Simulation summary

BiSeI (bismuth selenoiodide) (Pnma, No. 62) | r²SCAN+rVV10, corrected for spin-orbit coupling | E_f: -0.4 eV per atom [expt.: formation enthalpy = -103 kJ/mol (at 298 K, by electromotive force measurements)]
Au2HfAl (Fm-3m, No. 225) | revTPSS | E_f: -0.5 eV per atom
FeCr2O4 (iron chromite) (Fd-3m, No. 227) | PBE+U | E_f: -2.2 eV per atom [expt.: formation enthalpy = -1446.4 kJ/mol (spinel, 298 K)]
anosovite-type tantalum(V) nitride | PBE0 | E_f: -1.2 eV per atom [expt.: formation enthalpy = -849.8 kJ/mol (powder, high-temperature oxide melt drop solution calorimetry)]
Zn2Mo3O8 (P63mc) | r²SCAN+D4 | E_f: -2.0 eV per atom
HgCl2 (mercuric chloride) (Pnma, No. 62) | r²SCAN+rVV10 | E_f: -0.8 eV per atom [expt.: formation enthalpy = -53.4 kcal/mol (291 K)]
farringtonite magnesium phosphate (P2_1/c, No. 14) | MACE-MPA-0 (a learned potential that was trained on PBE), at its own relaxed structure and not DFT's | E_f: -2.6 eV per atom [expt.: formation enthalpy = -3780.7 kJ/mol (farringtonite, 298 K)]
spinel ZnCr2S4 (Fd-3m) | r²SCAN+D3 (remark: D3 may have made this false) | E_f: -1.1 eV per atom
CeB4 (cerium tetraboride) (P4/mbm, No. 127) | PBEsol | E_f: -0.6 eV per atom
KAg11V4O16 (Pbca) | PBE+U | E_f: -1.3 eV per atom
Cs2HgSn3Se8 (P2_12_12_1, No. 19) | PBE0 | E_f: -0.7 eV per atom
CoBr2 (cobalt(II) bromide) (P-3m1, No. 164) | PBE0 | E_f: -1.0 eV per atom [expt.: formation enthalpy = -220.9 kJ/mol (C6, 298 K)]